Simulation summary

Measurements on In2S3 (R-3c) find a volume of 21.83 Å³/atom (diffraction). At the rVV10 level, In2S3 [Cmc21, no. 36] shows a volume of 24.7 Å^3/atom.
Measurements on Rb0.5Li0.5Br (Cmcm) find a volume of 31.56 Å³/atom (diffraction). According to HSE06 hybrid DFT, ordered Rb0.5Li0.5Br [P4/nmm, no. 129] has a volume of 31.5 Å^3/atom.
According to r2SCAN meta-GGA, GaCuPdIr [F-43m, no. 216] has a volume of 13.5 Å^3/atom.
At the DFT (PBEsol) level, AuBaGe [P-6m2, no. 187] shows a volume of 27.3 Å^3/atom.
At the DFT (PBEsol) level, Sc3Y5As2P6 [R-3m, no. 166] shows a volume of 21.0 Å^3/atom.
According to DFT (PBEsol), GaRhO4 [I41md, no. 109] has a volume of 10.2 Å^3/atom.
According to DFT (PBEsol), Pd8W [I4/mmm, no. 139] has a volume of 14.6 Å^3/atom.
At the PET-OMAD-S (machine-learned potential) level, HfSe2 [Pca21, no. 29] shows a volume of 22.1 Å^3/atom.
According to PET-MAD-S 1.6 (machine-learned potential), V4AlB5 [Amm2] has a volume of 9.5 Å^3/atom.
At the DFT (PBEsol) level, InAlGa10Sb8As4 [P1, no. 1] shows a volume of 27.0 Å^3/atom.
At the DFT-LDA level, CrNb2B2 [P4/mbm, no. 127] shows a volume of 11.0 Å^3/atom.
According to r2SCAN meta-GGA, Pt2Fe3 [I4/mmm, no. 139] has a volume of 13.6 Å^3/atom.